Simulation summary

| Compound | Space group | Case | measured | Method | Remark | Result |
|---|---|---|---|---|---|---|
| BaFeF4 | Cmc21, No. 36 | - | volume = 15.33 Å³/atom (diffraction) | PBEsol | - | volume 15.0 Å³ per atom |
| TaHfC2 | P4/mmm, No. 123 | - | - | MACE-MPA-0 (machine-learned potential) | without LO-TO splitting | top optical phonon 638 cm⁻¹ |
| Hf3Ti2MoN6 | Pm, No. 6 | -1.6% biaxial strain parallel to (010) | - | r2SCAN | doubtful | energy relative to the unstrained cell 9.730 meV/atom |
| CsV3SbO9 | Pmn21, No. 31 | - | - | r2SCAN | - | net moment 0.21 μB per atom |
| GaAlAs2 | P3m1, No. 156 | - | - | GLLB-SC | - | hole mass (harmonic mean over directions) 0.229 m_e |
| Sn2SbVO6 | Amm2 | - | - | r2SCAN | - | energy of formation -1.64 eV per atom |
| TiZrGe2O8 | I-4m2, No. 119 | - | - | PBEsol | doubtful | mean electron mass 3.20 electron masses |
| WMo | Ama2, No. 40 | - | - | rSCAN | doubtful | density of states within about 0.2 eV of the Fermi level 0.397 states/eV per atom |
| AuCdSn2 | P-6m2, No. 187 | P-6m2 ordering, 75% unlike pairs | - | PBE | - | energy of formation -0.07 eV per atom |
| CuSe | Fm-3m | - | - | rSCAN | - | theoretical band gap 0.00 eV |
| AlGa2BN4 | Pm, No. 6 | - | - | MACE-MPA-0 (machine-learned potential) | - | lowest optical phonon at the zone centre (negative if imaginary) -195.7 cm⁻¹ |
| Al3P2Sb | P3m1 | - | - | PET-OMat-S (machine-learned potential) | - | volume 23.7 Å³ per atom |
| MoSSe | P-6m2 | +1% biaxial strain in the (0001) plane | - | GLLB-SC | - | theoretical smallest direct gap 0.918 eV |
| cadmium sulfide | P63/mmc, No. 194 | - | CdS (P63mc): band gap = 2.4 eV (bulk) | r2SCAN | - | theoretical smallest direct gap 1.225 eV |
| CuGaAsBr | I212121, No. 24 | cell parameters taken from CuGaAsCl | - | PBE | - | mean distance to the nearest neighbour 2.413 Å; mean distance from the Br site to its 4 nearest neighbours 2.628 Å |
| ZrTi3O8 | P2, No. 3 | -0.8% uniaxial strain parallel to [001] | - | GFN1-xTB (tight binding) | - | hole mass (harmonic mean over directions) 1.341 m_e; energy relative to the unstrained cell 0.367 meV/atom; uniaxial stress, positive in tension -1.581 GPa |
| MgHgF4 | Cmmm, No. 65 | - | - | AM05 | doubtful | hole mass (harmonic mean over directions) 1.661 m_e |
| TaNb2N3 | Cm, No. 8 | - | - | PBE | - | bulk modulus 320 GPa |
| Fe7Ni | C2/m | +2% biaxial strain in the (001) plane, other dimensions held | - | PBE | - | net moment 2.15 μB per atom |
| ZrO2 | P42/nmc | - | - | PBE | doubtful | hole mass (harmonic mean over directions) 1.477 m_e |
| BaSnO2Se | P4/mmm, No. 123 | - | - | MACE-MPA-0 (machine-learned potential) | - | volume 20.6 Å³ per atom |
| Fe6Co6PtNi | P4mm, No. 99 | uniaxial ε_[100] = +3%, ε_⊥ = 0 | - | PBE | - | net moment 2.02 μB per atom |
| Y2Al3N5 | Immm, No. 71 | - | - | PBEsol | - | lowest optical phonon at the zone centre (negative if imaginary) -247.3 cm⁻¹ |
| CaSc2NbO6 | R32, No. 155 | 6 GPa | - | PET-OMat-S (machine-learned potential) | - | volume 12.1 Å³ per atom |
| Ta3NbV2N6 | P321, No. 150 | -0.8% biaxial strain parallel to (0001) | - | PBE | - | theoretical band gap 0.00 eV |
| WVO4 | Cmmm, No. 65 | - | - | PET-OMat-S (machine-learned potential) | doubtful: it relaxed to a cell whose proportions differ from the given one's by over 8%; without LO-TO splitting | top optical phonon 823 cm⁻¹ |
| SnZrN2 | Ima2 | - | - | PET-MAD-S 1.6 (machine-learned potential) | - | volume 17.2 Å³ per atom |
| Hf2GeSiO8 | Cmm2 | - | - | PBE | - | hole mass (harmonic mean over directions) 2.157 m_e |
| rhombohedral germanium selenide | - | +1% biaxial strain parallel to (0001) | unstrained GeSe (Pnma): volume = 22.91 Å³/atom (diffraction) | rSCAN | doubtful: it relaxed to a cell whose proportions differ from the given one's by over 8% | volume 23.8 Å³ per atom |
| AgNiSeTe | R3m | at 12 GPa | - | AM05 | doubtful: the average over energy may be far from the value at the Fermi level itself, and can even change the other way | density of states within about 0.2 eV of the Fermi level 0.513 states/eV per atom |
| FeSi-type RuSi | P213 | +1.2% biaxial strain in the (001) plane | - | SevenNet-0 (machine-learned potential) | - | volume 13.0 Å³ per atom |
| NiAl2B6 | C2/m | - | - | PBEsol | - | density 4.002 g/cm³; mean distance to the nearest neighbour 1.914 Å; lattice constant a 8.183 Å; lattice constant b 2.986 Å; lattice constant c 6.081 Å; β of the conventional cell 97.49 ° |